According to HSE06+D3, BiSbTe2S (space group R3m) has a volume of 29 Å³/atom. At the DFT (r2SCAN) level, ordered Mg0.5Cd0.25Zn0.25S (space group I-42m) shows a volume of 22 Å³/atom. According to DFT (r2SCAN), Ga2Co4FeV (space group P4/mmm) has a volume of 12 Å³/atom. When YPb2SbO6 (C2/c) is measured, the volume is 14.33 Å³/atom (300 K, diffraction). At the r2SCAN+rVV10 level, YPb2SbO6 (space group C2/c) shows a volume of 14 Å³/atom. According to DFT (r2SCAN), La4Pt3Ag (space group Pmm2) has a volume of 26 Å³/atom. According to DFT (r2SCAN), AlReSi (space group P4/nmm) has a volume of 14 Å³/atom. At the r2SCAN+U level, V4Zn3NaO12 (space group R-3) shows a volume of 10 Å³/atom. According to DFT (r2SCAN), CaPd4P2 (space group P42/mnm) has a volume of 16 Å³/atom.